| compound | symmetry | system | theory | remark | result | experimental value |
|---|---|---|---|---|---|---|
| NaNCO | R3m | at p = 2.5 GPa | GW (G₀W₀@PBE) | - | computed bandgap energy 7.76 eV | - |
| RbBaAgVSe$_4$ | I$\bar{4}$ | - | vdW-DF-cx | - | total magnetic moment per atom 0.12 μB per atom | - |
| wurtzite GaN | P6$_3$mc | +2% isotropic strain within the (10$\bar{1}$0) plane | PBE0 | without LO-TO splitting | maximum zone-center phonon frequency (no LO-TO splitting) 680 cm^-1 | unstrained GaN (P63mc): highest zone-centre phonon = 692 cm⁻¹ (300 K, inelastic x-ray scattering) |
| Rb$_2$CdZnSb$_2$ | P$\bar{6}$m2 | - | DFT (PBEsol) | - | elastic tensor component C$_{44}$ 10.83 GPa; Voigt-Reuss-Hill Poisson ratio ν$_{VRH}$ 0.239; isotropic aggregate V$_P$ 3.115 km/s; transverse acoustic velocity v$_T$ in polycrystalline form 1.823 km/s; Debye temperature Θ$_D$ from the average sound velocity 184.3 K | - |
| Zr$_6$Mn$_2$FeRh$_3$ | Cmmm | - | DFT (PBEsol) | doubtful: it relaxed to a cell whose proportions differ from the given one's by over 8% | computed bandgap energy 0.00 eV | - |
| Sr2Pt2InSi | P4mm | - | PET-OMat-S (machine-learned potential) | without LO-TO splitting | maximum zone-center phonon frequency (no LO-TO splitting) 282 cm^-1 | - |
| NaAgGe$_2$H$_6$ | Pm | - | DFT (r2SCAN) | - | mean high-frequency relative permittivity 4.337; direction-averaged n(0) 2.082 | - |
| MoTaAlC | P63mc | - | DFT (r2SCAN) | - | electrical resistivity at 300 K 20.2 micro-ohm cm | - |
| Ti$_7$TaC$_4$ | R3m | - | DFT (r2SCAN) | - | computed bandgap energy 0.00 eV | - |
| Ca$_3$SnSe$_4$ | Pm$\bar{3}$m | - | DFT (PBEsol) | doubtful: the gap is so narrow that the bands may be inverted | hole effective mass m$_h$* harmonically averaged over directions 0.024 mₑ | - |
| Sr2MgBi2 | Cmc21 | - | DFT (PBEsol) | - | CBM effective mass 0.05 mₑ | - |
| CuC4N3 | Ima2 | - | PET-OMat-S+D3(BJ) (machine-learned potential) | without LO-TO splitting | maximum zone-center phonon frequency (no LO-TO splitting) 2286 cm^-1 | - |